First-principles data

Compound  Space group  System  Theory  Remark  Result  experimental value
Sr2NF  Fd-3m, no. 227  -  SevenNet-l3i5+D3(BJ) (machine-learned potential)  -  Hill-averaged shear modulus G_H 35.12 GPa; E_VRH 87.50 GPa; stiffness matrix element C11 102.0 GPa; stiffness matrix element C12 35.04 GPa; stiffness matrix element C44 36.27 GPa; Poisson's ratio ν_H in the Hill approximation 0.246  -
W2TiSiC4  P3m1, no. 156  -  OFR2  -  mean atomic volume 12.2 Å³ per atom  -
Ni6AlSe2  I4mm, no. 107  on the lattice of Ni6AlTe2  MS1  -  calculated energy gap 0.00 eV  -
CClN  I4mm, no. 107  at 1.5 GPa  BLYP+D3  -  harmonic mean of the directional hole effective masses 1.323 m_e  -
Fe2Ir4Pt3  C2/m, no. 12  -  PET-OMat-S (machine-learned potential)  not the ground state  mean atomic volume 14.1 Å³ per atom  -
Pr2Zr2O5S2  I4/mmm  -  DFT-PBEsol  -  mean atomic volume 17.0 Å³ per atom  -
EuFCl  P4/nmm, no. 129  -  DFT-PBEsol  -  maximum local spin moment 6.672 μB  -
C4O6  P21/c  -  r2SCAN+D3(BJ)  doubtful: it includes the strain energy of another functional's geometry  formation energy -0.75 eV per atom  -
CdZn3S2Te2  R3m, no. 160  -  DFT (r2SCAN)  doubtful: the gap is so narrow that the bands may be inverted  harmonic mean of the directional hole effective masses 0.255 m_e  -
Ni8PdAu3  P-6m2, no. 187  -  PET-OMat-S (machine-learned potential)  without LO-TO splitting  ω_max(Γ) 240 cm^-1  -
Co3Sn2  P4/mmm, no. 123  on the lattice of Co3Ga2  DFT (r2SCAN)  doubtful  net spin moment 0.57 μB per atom  -
octafluoronaphthalene (C10F8)  -  -  DSH  -  calculated lowest direct band-gap energy E_dir 5.969 eV  -
Ti2BAs  Cmcm, no. 63  on the lattice of Zr2BAs  SCAN+rVV10  -  calculated energy gap 0.00 eV  -
CaCuZn2Se4  I-42m  -  DFT-PBEsol  doubtful: the average over energy may be far from the value at the Fermi level itself, and can even change the other way  density of states N(E) averaged over approximately E_F ± 0.2 eV 0.933 states/eV per atom  -
Li2CdSTe  P3m1, no. 156  +3% biaxial strain in the (0001) plane  hybrid DFT (HSE06)  -  CBM effective mass 0.17 m_e  -
SrCaPd8Sn4  I422, no. 97  -  SevenNet-0 (machine-learned potential)  -  stiffness matrix element C44 22.14 GPa; Poisson's ratio ν_H in the Hill approximation 0.424; longitudinal wave velocity of the polycrystalline aggregate 3.917 km/s; shear sound speed (polycrystalline) 1.423 km/s; Debye temperature derived from elastic moduli 175.9 K  -
ScRhPtSn  I-4m2, no. 119  -  DFT (LDA)  -  calculated energy gap 0.00 eV  -
C10H6S2  P-1  at 4 GPa  r2SCAN+D3(BJ)  -  distance from H to its farthest first-shell neighbor 1.079 angstrom; ΔV/V -15.90 %  -
MnFeGe2  P4/mmm, no. 123  -  DFT-PBEsol  -  unit cell dimension a 2.880 angstrom; unit-cell parameter c 5.760 angstrom; density 8.900 g/cm^3; avg. NN distance r_NN 2.493 angstrom; smallest first-neighbour distance of manganese 2.497 angstrom; distance from Mn to its farthest first-shell neighbor 2.497 angstrom  -
CsRb3Pd2H8  P-4  at 2 GPa  hybrid DFT (HSE06)  -  mean atomic volume 19.8 Å³ per atom  -
PbMoO4  I41/a, no. 88  at 16 GPa  DFT-PBEsol  -  harmonic mean of the directional hole effective masses 0.912 m_e; stiffness matrix element C11 173.7 GPa; stiffness matrix element C12 171.2 GPa; stiffness matrix element C13 98.25 GPa; stiffness matrix element C33 150.3 GPa  PbMoO4 (I41/a) at ambient pressure: C11 108 GPa (experiment of Gabrielyan 1975); PbMoO4 (I41/a) at ambient pressure: C12 68.3 GPa (single crystal), C13 53 GPa (ultrasound velocities); PbMoO4 (wulfenite, I41/a) at ambient pressure: C33 92 GPa (298 K)
ZrGa6  Fm-3m, no. 225  -  PET-MAD-S 1.6 (machine-learned potential)  -  bulk modulus K 73 GPa  -
RePt3  P63/mmc, no. 194  -  DFT-PBEsol  -  density 21.54 g/cm^3; avg. NN distance r_NN 2.690 angstrom; unit cell dimension a 5.502 angstrom; unit-cell parameter c 4.537 angstrom; average distance from the Pt site to its 12 nearest neighbors 2.765 angstrom  -
Fe5MnSi2  P-4m2, no. 115  -  AM05  -  mean atomic volume 10.5 Å³ per atom  -